When BGaNP [P3m1] is calculated with MACE-MPA-0 (machine-learned potential), the bulk modulus B is 104 GPa.

We ran PBEsol on Ag3Au3Bi2 [Pm] (at a pressure of 1.5 GPa) and found that its electronic density of states near the Fermi level (within about 0.2 eV) is 0.376 states/eV per atom.

When ordered Si0.375Ge0.625 [P-43m] (+1% biaxial (001) strain at constant perpendicular cell length) is calculated with PBE, the theoretical E_g^dir is 0.493 eV.

We ran WC on SiSb [P-6m2] and found that its electronic density of states near the Fermi level (within about 0.2 eV) is 0.500 states/eV per atom and its Fermi-surface average of v_F is 12.79 10⁵ m/s.

Experimentally, Ni (Fm-3m) has a C12 of 147.3 GPa (single crystal, 293 K, adiabatic), a C44 of 124.7 GPa (single crystal, 293 K, adiabatic), an ordered moment of 0.62 μB (for Ni, neutron scattering), a Poisson's ratio of 0.31 (fcc, 298 K), a longitudinal speed of sound of 5.63 km/s (polycrystal, 293 K) and a transverse speed of sound of 3 km/s (approximate). We ran PBE on Ni [Fm-3m] and found that its elastic stiffness coefficient c12 is 157.6 GPa, its elastic stiffness coefficient c44 is 128.0 GPa, its highest spin magnetic moment among all atomic sites is 0.606 μ_B, its Poisson's ratio from the Hill-averaged bulk and shear moduli is 0.295, its polycrystalline longitudinal sound velocity is 5.980 km s⁻¹ and its S-wave velocity of the polycrystalline material is 3.225 km s⁻¹.

We ran PBEsol on pyrite-type RuS2 [Pa-3] and found that its lowest q = 0 optical phonon frequency ν_opt (minus sign if imaginary) is 178.7 1/cm.

When wurtzite OZn (uniaxial strain ∥ [0001]: +2.4%, transverse dimensions constant) is calculated with r2SCAN, the strain-induced change in total energy is 4.690 meV/atom and the σ (uniaxial, tension positive) is 5.306 GPa.

When O4PtRh [Pmmm] (under biaxial strain of +2.4% in the (001) plane) is calculated with optB88-vdW, the theoretical bandgap is 0.0 eV.

When 4H-S2Sn is calculated with PBE+D3(BJ), the V/N is 23 A^3/atom.

When a sheet of PdTa2S5 is calculated with r2SCAN, the EA is 5.5 eV.

We ran PBEsol on MoP3TaW [P3m1] (under uniaxial strain of +3% in the [0001] direction) (remark: doubtful: the k-mesh, or the interpolation on it, may be too coarse) and found that its electronic density of states near the Fermi level (within about 0.2 eV) is 0.426 states/eV per atom.

In the lab, InSb (F-43m) shows a volume of 34.12 Å³/atom (diffraction). When wurtzite InSb is calculated with r2SCAN, the V/N is 35 A^3/atom.

Measurements on unstrained BN (hexagonal, P63/mmc) find a band gap of 6.4 eV (approximate). We ran GW (G₀W₀@PBE) on wurtzite BN (under uniaxial strain of -1% in the [1-100] direction) and found that its theoretical bandgap is 6.6 eV.

We ran HSE06@PBE on ordered MoSSe0.5Te0.5 [P3m1] (under biaxial strain of +1.5% in the (0001) plane) and found that its theoretical E_g^dir is 1.674 eV.

When GdMo2O8Rb [C2/c] is calculated with PBE+U, the net spin moment is 0.6 μB/atom.

When ordered Ta0.5Nb0.5C [P-6] is calculated with PBEsol, the electronic density of states near the Fermi level (within about 0.4 eV) is 0.581 states/eV per atom.

In the lab, unstrained Se (P3221) shows a smallest direct gap of 1.95 eV (at an unstated temperature). When Se [P3121] (under uniaxial strain of -1% in the [11-20] direction) is calculated with LDA, the theoretical E_g^dir is 0.208 eV.

When ordered Sc0.5Al0.5N [R-3m] is calculated with r2SCAN, the formation energy per atom is -1.8 eV atom⁻¹.

When MnTe [P63/mmc] (+3% biaxial strain in the (11-20) plane) is calculated with PBE (remark: doubtful), the electronic density of states near the Fermi level (within about 0.2 eV) is 0.238 states/eV per atom.

When Bi2Sb2P3Br3 [Cm] is calculated with r2SCAN, the theoretical bandgap is 0.0 eV.

When NbMo2CrN4 [P2/m] is calculated with PET-OMat-S (machine-learned potential) (remark: without LO-TO splitting), the ω_max(Γ) is 623 1/cm.

Measurements on unstrained BaO3Ti (Pm-3m) find a volume of 13.14 Å³/atom (298 K, diffraction). When cubic BaO3Ti (under uniaxial strain of -2.4% in the [110] direction) is calculated with rigid-ion Morse (force field), the V/N is 13 A^3/atom.

When beta-Hg2MoO4 (under uniaxial strain of +1.6% in the [001] direction) is calculated with r2SCAN+D3(BJ), the V/N is 18 A^3/atom.

Experimentally, Fe0.5Ni0.5 (alloy, Fm-3m) has an ordered moment of 2.6 μB (for Fe, neutron diffraction and magnetometry). We ran PW91 on FeNi [R-3m] and found that its electronic density of states near the Fermi level (within about 0.2 eV) is 0.819 states/eV per atom, its Fermi-surface average of v_F is 3.724 10⁵ m/s, its spin polarization P close to the Fermi level is -59.30 % and its highest spin magnetic moment among all atomic sites is 2.543 μ_B.